First-principles data

Q: What does MACE-MPA-0 (machine-learned potential) give for AlGa2N3 (P-3m1)?
A: The volume is 9.3 Å³ per atom.

Task: estimate the r2SCAN result for copper.
Answer: volume 11.6 Å³ per atom
In experiments on it, the volume is 11.81 Å³/atom (diffraction).

Task: estimate the GFN1-xTB (tight binding) result for nickel disilicide (Fm-3m) (at 12 GPa).
Answer: volume 13.6 Å³ per atom
In the lab, NiSi2 (Fm-3m) at ambient pressure shows a volume of 13.17 Å³/atom (diffraction).

Q: What does MACE-MPA-0 (machine-learned potential) give for Na2Li2OTe (R3m)?
A: The volume is 20.0 Å³ per atom.

Task: estimate the PET-OMAD-S (machine-learned potential) result for orthorhombic nickel germanide.
Answer: volume 13.1 Å³ per atom
In experiments on NiGe (Pnma), the volume is 13.40 Å³/atom (diffraction).

Q: What does rVV10 give for BiSbAs2O8 (Pm) (+2% uniaxial strain along [001])?
A: The volume is 15.2 Å³ per atom.

Q: What does rigid-ion Morse (force field) give for nickel orthosilicate (Fd-3m)?
A: The volume is 9.5 Å³ per atom.
In the lab, it shows a volume of 9.30 Å³/atom (296 K, diffraction).

Q: What does PBEsol give for niobium nitride (P6_3mc)?
A: The volume is 12.8 Å³ per atom.
In the lab, NbN (Fm-3m) shows a volume of 10.57 Å³/atom (diffraction).

Q: What does vdW-DF-C09 give for Cu3Se2 (Cmm2) (-3.6% biaxial strain in the (001) plane)?
A: The volume is 17.0 Å³ per atom.
Measurements on unstrained Cu3Se2 (P-421m) find a volume of 17.56 Å³/atom (diffraction).

Task: estimate the PBE result for Ta5P6 (P63/mcm).
Answer: volume 16.9 Å³ per atom

Task: estimate the MACE-MPA-0 (machine-learned potential) result for LuPtNiSi2 (I4mm).
Answer: volume 15.9 Å³ per atom

Q: What does PBEsol give for HfSnSe4 (P-4m2) (at 2 GPa)?
A: The volume is 23.6 Å³ per atom.

Task: estimate the GFN1-xTB (tight binding) result for ordered Si1.5Ge0.5C (P3m1) (at 8 GPa) (remark: doubtful: it relaxed to a cell whose proportions differ from the given one's by over 8%).
Answer: volume 14.1 Å³ per atom

Task: estimate the PBE+D3(BJ) result for ordered Bi2SbTe2.5Se0.5 (P3m1).
Answer: volume 32.1 Å³ per atom

Task: estimate the PBE result for V5Cd2C3 (R-3m).
Answer: volume 12.6 Å³ per atom

Task: estimate the vdW-DF-cx result for Sr2TiSnO6 (P4/mmm) (at 7.5 GPa).
Answer: volume 12.3 Å³ per atom